Calculated properties

Task: estimate the r2SCAN meta-GGA result for a (0001) film of Sc4Ir2Si (about 15 Å thick (on the ordered crystal's own axes), with Ti for the outermost Sc).
Answer: net spin moment 0.14 μB/atom

Task: estimate the optB88-vdW result for C substituting for N (site 6 of 8) in AlGa2B5N8 (space group R3m) (doped with 3.12% carbon) (remark: doubtful).
Answer: total magnetization of the cell 0.118 μB and max. atomic spin moment m_s 0.035 μB

Q: What does WC give for I substituting for S (3-fold site) in Cr2Ag2SiS6 (space group C2/m) (substitution level 1/18) (remark: not the ground state)?
A: The total magnetization of the cell is 17 μB and the max. atomic spin moment m_s is 2.736 μB.

Q: What does r2SCAN meta-GGA give for a neutral Mg-on-Pd antisite (next to 2 Mg, 8 Pd and 2 W) in MgWPd6 (space group P4/mmm) (32-atom cell)?
A: The density of states N(E) averaged over approximately E_F ± 0.4 eV is 0.525 states/eV per atom.

Q: What does r2SCAN meta-GGA give for the (100) surface of LaO3 (space group Cmcm) (d_slab = 10.1 Å)?
A: The surface energy per unit area is 1.33 J m⁻².

Task: estimate the HISS result for CeGaO3 (cerium gallate) (space group Pnma).
Answer: max. atomic spin moment m_s 0.944 μB

Task: estimate the r2SCAN meta-GGA result for V substituting for Ge (6-fold site) in CaGe2O5 (space group Pbam) (1 in 8).
Answer: substitution energy -2.54 eV

Task: estimate the r2SCAN+rVV10 result for a neutral Sn monovacancy (site 1 of 3) in ordered Sn0.1875Si0.8125 (space group Cm) (simulation box of 32 atoms).
Answer: computed E_LUMO − E_HOMO 0.000 eV

Q: What does DFT (PBEsol) give for ZrTiPt2Si2 (space group R3m)?
A: The formation energy is -1.01 eV atom⁻¹.

Q: What does r2SCAN meta-GGA give for Y2AlCo3 (space group R-3m)?
A: The density of states N(E) averaged over approximately E_F ± 0.4 eV is 1.015 states/eV per atom.

Q: What does vdW-DF-C09 give for Cu substituting for Ag (next to 9 Ag and 5 Sc) in Sc2Ag3 (space group I4/mmm) (1 in 15) (remark: doubtful: it includes the strain energy of another functional's geometry)?
A: The substitution energy is 0.28 eV.

Q: What does r2SCAN meta-GGA give for C substituting for N (site 1 of 4) in HfZr6N7 (space group I4/mmm) (7.14% C)?
A: The lattice parameter a is 3.242 Å, the length of lattice vector c is 32.13 Å, the average of the 6 shortest interatomic distances from the doping site is 2.284 Å and the ΔV/V (per-atom volumes) is 0.593 %.

Task: estimate the MACE-MPA-0 (machine-learned potential) result for Ba2SrLu4O9 (space group R3).
Answer: bulk modulus B_0 113 GPa

Task: estimate the HSE06 hybrid DFT result for a neutral K monovacancy (site 1 of 2) in Nb2TiK3O9 (space group P-3m1) (simulation box of 30 atoms).
Answer: density of states N(E) averaged over approximately E_F ± 0.4 eV 0.381 states/eV per atom

Q: What does r2SCAN meta-GGA give for Au substituting for Ag in InZnAg2 (space group I4/mmm) (substitution level 1/16)?
A: The density of states N(E) averaged over approximately E_F ± 0.4 eV is 0.277 states/eV per atom.

Q: What does DD-r2SCANH give for BPSe4 (space group P222)?
A: The computed largest eigenvalue gap in the neighborhood of the Fermi level is 2.952 eV and the computed E_LUMO − E_HOMO is 2.952 eV.

Q: What does DFT (PBEsol) give for the (110) surface of RuCoGaGe (space group F-43m) (4.2 Å film) (remark: doubtful)?
A: The net spin moment is 0.26 μB/atom.

Task: estimate the DFT (PBEsol) result for Zr2S (space group Cmcm) (remark: doubtful: the average over energy may be far from the value at the Fermi level itself, and can even change the other way).
Answer: density of states N(E) averaged over approximately E_F ± 0.4 eV 0.601 states/eV per atom

Task: estimate the N12 result for the (010) surface of Ga5Co2Ba (space group Immm) (d_slab = 17.2 Å).
Answer: E_vac − E_F 3.35 eV

Task: estimate the PET-MAD-S 1.6 (machine-learned potential) result for ordered Mg2Hf0.25Zr0.75Pb (space group I4/mmm).
Answer: aggregate shear-wave velocity V_S 2.289 km s⁻¹ and Debye temperature (elastic) 268.6 K

Q: What does rSCAN give for a neutral Ru monovacancy in Al3IrRu2Sc3 (space group P-62m) (simulation box of 27 atoms)?
A: The density of states N(E) averaged over approximately E_F ± 0.4 eV is 0.633 states/eV per atom.

Q: What does DFT (PBEsol) give for Ru2VSi (space group P4_2/mmc)?
A: The formation energy is -0.53 eV atom⁻¹.

Task: estimate the PET-OMat-S (machine-learned potential) result for the (110) surface of AlNiCoNb (space group F-43m) (d_slab = 4.2 Å).
Answer: surface energy per unit area 1.79 J m⁻²

Q: What does HSE06+D3 give for TaOI2 (space group C2/m)?
A: The atomic volume is 27.5 Å³/atom.
As measured, it has a volume of 26.61 Å³/atom (293 K, diffraction).

Task: estimate the HSE06 hybrid DFT result for Ag substituting for Ni in Pt7Ni (space group Fm-3m) (1 in 4) (remark: doubtful: the cells may be in different spin or electronic states, so their differences needn't come from the stated change).
Answer: substitution energy -0.43 eV

Task: estimate the SOGGA result for Lu substituting for Sc (12-fold site) in Al2Zn9Sc3 (space group C2/m) (substitution level 1/6).
Answer: density of states N(E) averaged over approximately E_F ± 0.4 eV 0.451 states/eV per atom

Task: estimate the LAK result for CuPtLa2Mg4 (space group Amm2).
Answer: density of states N(E) averaged over approximately E_F ± 0.4 eV 0.525 states/eV per atom

Q: What does r2SCAN meta-GGA give for Fe substituting for Co in Al5CoSc (space group P4/mmm) (substitution level 1/4)?
A: The density of states N(E) averaged over approximately E_F ± 0.4 eV is 0.336 states/eV per atom.

Task: estimate the r2SCAN+rVV10 result for neutral Li at an interstitial site in NiLaO3 (space group Imma) (simulation box of 40 atoms).
Answer: density of states N(E) averaged over approximately E_F ± 0.4 eV 0.116 states/eV per atom, spin polarization near the Fermi level 94.78 %, total magnetization of the cell 9 μB and max. atomic spin moment m_s 1.156 μB

Q: What does N12 give for TiTaMoCo (space group F-43m)?
A: The computed energy band gap is 0.00 eV.

Q: What does PBEsol+DMFT give for ScZrRuIr (space group F-43m)?
A: The computed energy band gap is 0.00 eV.

Task: estimate the mTASK result for the (11-20) surface of ordered AlP0.2As0.2Sb0.6 (space group R3m) (d_slab = 6.3 Å).
Answer: ionization potential (IP) 5.28 eV